At the DFT-r2SCAN level, Au3InO6 (C2/m) shows a bulk modulus B of 111 GPa.

According to HSE06 with spin-orbit coupling where it matters, at 300 K, Zn3SiAs2Se2 (P-4m2) has a HSE06 electron DOS mass of 0.15 m_0.

According to DFT-r2SCAN, CaSc4O6 (Cmcm) has a reflectance difference between polarizations at 633 nm of 11 points, an avg. imaginary dielectric constant from band-to-band transitions (800–2500 nm) of 8.2, a mean absorption cross section per unit volume of a small sphere in water at wavelengths from 700 to 1350 nm of 22.8 μm² per μm³ and a mean absorption cross section per unit volume of a small sphere in water at wavelengths from 400 to 700 nm of 26.8 μm² per μm³.

At the DFT-r2SCAN level, Cu6Cd3Sb4Se12 (R3) shows a ΔHf of -0.35 eV per atom.

According to DFT-r2SCAN, a (110)-oriented surface of Pd5Cd2In2 (I4/mmm) has a specific surface energy of 1.03 J m⁻².

According to r2SCANh, ZrWO5 (P-1) (remark: without LO-TO splitting) has a highest phonon wavenumber at q = 0 (without LO–TO splitting) of 966 cm^-1.

According to r2SCAN+U, SrLaMnNbO6 (Pc) has a ΔHf of -3.20 eV per atom.

At the r2SCAN+U level, Ca3LaTaV2WO12 (P21) shows a cell volume per atom of 12.0 Å3/atom.

At the DFT-r2SCAN level, a (101)-oriented surface of BaIr2Be2 (Fddd) shows a specific surface energy of 1.23 J m⁻².

At the DFT-r2SCAN level, a (111)-oriented surface of FeBe2Si (F-43m) shows a specific surface energy of 1.18 J m⁻².

According to r2SCAN+rVV10, LiTaOsSn (F-43m) has a ΔHf of -0.34 eV per atom.

At the r2SCAN+D4 level, GaGeSe (P63mc) shows a calculated minimum direct energy gap of 0.77 eV.

According to DFT-r2SCAN, NiSi2 (Fm-3m) has a cell volume per atom of 13.0 Å3/atom. Measurements on NiSi2 (Fm-3m) find a volume of 13.17 Å³/atom (diffraction).

According to DFT-r2SCAN, the (11-24) surface of 4H-Ge (P63/mmc) has a specific surface energy of 1.13 J m⁻². Measurements on Ge (Fd-3m) find a surface energy of 1.06 J/m² ({111} implied).

At the DFT-r2SCAN level, ZrTiC2 (R-3m) shows a crystal density of 5.83 g/cm^3, a decomposition energy (negative if stable) of 64 meV per atom, an E_coh of 7.33 eV per atom and an electronic density of states at the Fermi level N(EF) of 0.13 per eV per atom.

At the r2SCAN with the coupling to phonons level, Mo6OsGe (Pm-3) shows an electronic heat capacity coefficient γel (r2SCAN functional) of 36.75 mJ/(mol K²).

According to DFT-PBEsol, a (001)-oriented surface of Ag3Cd3In (Ama2) (terminated at a different atomic plane) has a specific surface energy of 0.78 J m⁻².

At the r2SCAN, static, by perturbation theory level, YAl3(BO3)3(OH)3 (Cc) shows a maximum co-polarised NLO coefficient d in the static limit of 0.52 pm/V and a powder average of the second-order non-linear coefficient d at zero frequency of 0.30 pm/V.

According to DFT-r2SCAN, RbBaSnNbO6 (P63mc) has a κL along the highest-κ direction at 300 K (r2SCAN, BTE) of 1.96 W/m-K.

According to DFT-r2SCAN, a (110)-oriented surface of TiSiO4 (Cmmm) has a specific surface energy of 0.82 J m⁻².

According to DFT-r2SCAN, a (100)-oriented surface of minium (Pb3O4) has a specific surface energy of 0.32 J m⁻².

According to DFT-r2SCAN, Fe3Ge (Fm-3m) has a ΔHf of -0.01 eV per atom.

At the r2SCAN+rVV10 level, CsGaSO3Cl3F (P1) shows a ΔHf of -1.76 eV per atom.

According to DFT-r2SCAN, LuMgGaO4 (R3m) has a bulk modulus B of 164 GPa.

At the DFT-r2SCAN level, delafossite AgScO2 shows a cell volume per atom of 13.8 Å3/atom.

According to DFT-r2SCAN, LaIrSb3 (Pbcm) has a cell volume per atom of 25.8 Å3/atom.

According to DFT-r2SCAN, CaCoGe (P4/nmm) has a total magnetic moment per atom of 0.00 μB/atom.

According to Boltzmann equation in r2SCAN+rVV10, Al2VS4 (P-3m1) (temperature: 300) (remark: without scattering by spins) has a mean phonon thermal conductivity κph at 300 K calculated using r2SCAN with van der Waals corrections of 22.3 W/m-K, a lattice contribution to the thermal conductivity along the least conducting axis at 300 K, calculated by solving the BTE with the r²SCAN functional of 2.39 W/m-K and a κph anisotropy ratio (max/min, 300 K, r2SCAN-BTE) of 13.50.

At the DFT-r2SCAN level, Be3SiAs2Te2 (P-4m2) (temperature: 300) shows a κL,c(300 K) from DFT (r2SCAN) + phonon BTE of 25.95 W/m-K and an increase in κL from natural abundance to isotopically pure at 300 K in r2SCAN of 39.6 %.

At the DFT-PBEsol level, Ta9W (Cmmm) shows a bulk resistivity at room temperature of 15.5 micro-ohm cm.

At the r2SCAN+rVV10 level, Tl2SnTeS2 (Pnma) shows a total magnetic moment per atom of 0.00 μB/atom.

According to ensemble Monte Carlo (on r2SCAN's valleys corrected by HSE06), Mg2In4Se3S5 (Cm) has an electron drift velocity reduction from E_peak to 2E_peak of 21 %, a peak drift velocity vp of electrons of 1.92 10⁷ cm/s, an electric field to reach 90% of the maximum electron drift velocity of 37 kV/cm, a Monte Carlo electron mobility along the field of 660 cm2/V·s, a field E_peak of maximum electron drift velocity of 51 kV/cm and an average electron energy at 100 kV/cm of 0.631 eV.